DFT results

Compound	Symmetry	System	experimental value	Method	Volume per atom [A^3/atom]
SiZr2TiO8	I-4	-	-	SevenNet-0 (machine-learned potential)	10.6
HfPtS4	P2/m	-	-	rev-vdW-DF2	20.4
Cu4Ag2GaSn	Amm2	ε_biax = -1% in the (010) plane	-	DFT-r2SCAN	14.8
RuCo2NiSi8	R3m	-	-	SevenNet-l3i5 (machine-learned potential)	13.4
α-chromia	-	uniaxially strained by -0.75% along [0001]	unstrained Cr2O3 (R-3c): volume = 9.64 Å³/atom (298 K, diffraction)	MACE-MPA-0 (machine-learned potential)	10.2
AlBAs2	P-6m2	-	-	PBE+D3(BJ)	21.3
PtPb4	Ccce	-	PtPb4 (P4/nbm): volume = 26.55 Å³/atom (diffraction)	DFT-PBEsol	26.8
RuCo2Ni2Si10	I4mm	ε_biax = -0.75% in the (001) plane	-	DFT-PBEsol	13.0
rock-salt sodium bromide	Fm-3m	ε_biax = -2.4% in the (001) plane	unstrained NaBr (Fm-3m): volume = 26.65 Å³/atom (305 K, diffraction)	CHGNet 0.3.0 (machine-learned potential)	26.9
Ag	Fm-3m	-	volume = 17.05 Å³/atom (293 K, diffraction)	DFT-PBEsol	16.6
GeSiO4	P2_12_12	-	-	PET-OMAD-S (machine-learned potential)	8.5
B1 gallium arsenide	-	-	GaAs (F-43m): volume = 22.59 Å³/atom (diffraction)	DFT-PBEsol	18.6